First-principles data

We ran r2SCAN meta-GGA on SrCa2Cr3Ni3P6 in F222, #22 (under 6 GPa pressure) and found that its volume is 15.1 Å³ per atom.

We ran rVV10 on C6H3I3 in P212121, #19 (under 4.5 GPa pressure) and found that its volume is 15.1 Å³ per atom. Measurements on C6H3I3 (P212121) at ambient pressure find a volume of 18.62 Å³/atom (161 K, diffraction).

When LaCo12B6 in R-3m, #166 is calculated with r2SCAN meta-GGA (remark: doubtful), the volume is 10.0 Å³ per atom.

We ran r2SCAN meta-GGA on NbRu3O8 in C2/m, #12 (+1% equibiaxial strain in (001)) and found that its volume is 10.9 Å³ per atom.